First-principles data

formula; space group; system; method; remark; result; measured
Si₃GeSn₂; #8; -; GGA-PBEsol; -; mean density of states in a window of roughly ±0.4 eV centred on EF 0.132 states/eV per atom; -
ordered Hf₀.₅Zr₀.₅VRe; #51; 2 + 2 superlattice; LDA; -; mean density of states in a window of roughly ±0.4 eV centred on EF 0.651 states/eV per atom; -
Hf₂Zn; #139; -; LDA; -; mean density of states in a window of roughly ±0.4 eV centred on EF 0.776 states/eV per atom; -
antiperovskite Mn₃GaC; -; -; LDA; -; "mean density of states in a window of roughly ±0.4 eV centred on EF 0.959 states/eV per atom; spin polarisation near the Fermi level -10.77 %; largest local magnetic moment (spin contribution) 1.189 μ_B"; ordered moment = 1.54 μB (powder, for Mn, 150 K, neutron diffraction)
ThPS; P4/nmm; -; revTPSS; doubtful: the cells may differ in a second way, such as a distortion that only some of them made, so their differences needn't come from the stated change; mean density of states in a window of roughly ±0.4 eV centred on EF 0.318 states/eV per atom; -
TaVNb2N4; Pmm2; 1 + 1 superlattice; SCAN; -; mean density of states in a window of roughly ±0.4 eV centred on EF 0.112 states/eV per atom; -
Pd₂AgSn; #225; -; r²SCAN; -; mean density of states in a window of roughly ±0.4 eV centred on EF 0.356 states/eV per atom; -
PdPtTe₂Se₂; #156; 2 + 2 superlattice; GGA-PBE; -; mean density of states in a window of roughly ±0.4 eV centred on EF 0.378 states/eV per atom; -
WVSeSTe₂; #156; 2 + 2 superlattice; PBE+D3(BJ); -; "mean density of states in a window of roughly ±0.4 eV centred on EF 0.362 states/eV per atom; spin polarisation near the Fermi level -25.07 %; largest local magnetic moment (spin contribution) 0.742 μ_B"; -
face-centered cubic Au; -; -; rSCAN; -; "mean density of states in a window of roughly ±0.4 eV centred on EF 0.269 states/eV per atom; direction-averaged Drude plasma frequency 9.126 eV; bulk resistivity × MFP, directional mean 8.547 10⁻¹⁶ Ω m²"; plasma energy = 8.6 eV (Drude model)
PtNiSi; #216; -; LDA; -; mean density of states in a window of roughly ±0.4 eV centred on EF 0.447 states/eV per atom; -
fluorite-type CoSi₂; #225; -; LDA; -; mean density of states in a window of roughly ±0.4 eV centred on EF 0.342 states/eV per atom; -
Nb₂Re; #69; -; LDA; -; mean density of states in a window of roughly ±0.4 eV centred on EF 0.644 states/eV per atom; -
TiPt₂NiSi₄; #6; -; GGA-PBE; doubtful: the average over energy may be far from the value at the Fermi level itself, and can even change the other way; mean density of states in a window of roughly ±0.4 eV centred on EF 0.536 states/eV per atom; -
FePtNi₂; #25; -; AM05; -; "mean density of states in a window of roughly ±0.4 eV centred on EF 0.958 states/eV per atom; spin polarisation near the Fermi level -52.99 %; largest local magnetic moment (spin contribution) 2.947 μ_B"; -
GeSiCSn; #156; -; r2SCAN+rVV10; -; mean density of states in a window of roughly ±0.4 eV centred on EF 0.058 states/eV per atom; -
Mn₂Pt₃Ni₃; #47; -; GGA-PBEsol; -; "mean density of states in a window of roughly ±0.4 eV centred on EF 0.934 states/eV per atom; spin polarisation near the Fermi level 19.83 %; largest local magnetic moment (spin contribution) 3.348 μ_B"; -
CoNiAs₂; #164; -; GGA-PBE; -; mean density of states in a window of roughly ±0.4 eV centred on EF 0.684 states/eV per atom; -
TaVC; #156; -; r²SCAN; -; mean density of states in a window of roughly ±0.4 eV centred on EF 0.421 states/eV per atom; -
BeFeNiSi; #216; -; RPBE; -; mean density of states in a window of roughly ±0.4 eV centred on EF 0.451 states/eV per atom; -
AuSb4; Ccce; -; GGA-PBE; doubtful; mean density of states in a window of roughly ±0.4 eV centred on EF 0.473 states/eV per atom; -
HfTiCO; #160; -; GGA-PBEsol; -; mean density of states in a window of roughly ±0.4 eV centred on EF 0.363 states/eV per atom; -
MnPtTeSe; #28; 2 + 2 superlattice; r²SCAN; -; "mean density of states in a window of roughly ±0.4 eV centred on EF 0.521 states/eV per atom; spin polarisation near the Fermi level -10.91 %; largest local magnetic moment (spin contribution) 3.782 μ_B"; -
Ti2TaVMo2; Imm2; 1 + 1 superlattice; GGA-PBEsol; -; mean density of states in a window of roughly ±0.4 eV centred on EF 0.873 states/eV per atom; -
MoGeSi; #107; -; GGA-PBEsol; -; mean density of states in a window of roughly ±0.4 eV centred on EF 0.170 states/eV per atom; -
ordered TaWGe₀.₅Si₃.₅; #6; 2 + 2 superlattice; GGA-PBEsol; -; mean density of states in a window of roughly ±0.4 eV centred on EF 0.238 states/eV per atom; -
Fe₂CoNiB₄; #6; 1 + 1 superlattice; LDA; -; "mean density of states in a window of roughly ±0.4 eV centred on EF 0.602 states/eV per atom; spin polarisation near the Fermi level -37.90 %; largest local magnetic moment (spin contribution) 0.757 μ_B"; -
PtAg4; R-3m; -; GGA-PBEsol; -; mean density of states in a window of roughly ±0.4 eV centred on EF 0.316 states/eV per atom; -
ordered Hf₀.₅Zr₀.₅N; #187; -; GGA-PBE; -; mean density of states in a window of roughly ±0.4 eV centred on EF 0.257 states/eV per atom; -
EuCd₂Sb₂; #164; -; LDA; -; "mean density of states in a window of roughly ±0.4 eV centred on EF 0.550 states/eV per atom; spin polarisation near the Fermi level 74.15 %; largest local magnetic moment (spin contribution) 6.790 μ_B"; -
rock-salt CrN; #225; -; GGA-PBEsol; not the ground state; "mean density of states in a window of roughly ±0.4 eV centred on EF 1.019 states/eV per atom; spin polarisation near the Fermi level 48.32 %; largest local magnetic moment (spin contribution) 1.584 μ_B"; ordered moment = 2.4 μB (for Cr, in the orthorhombic phase below the Néel point, by neutron diffraction)
Ta2NbVC2; P3m1; 1 + 1 superlattice; GGA-PBE; -; mean density of states in a window of roughly ±0.4 eV centred on EF 0.460 states/eV per atom; -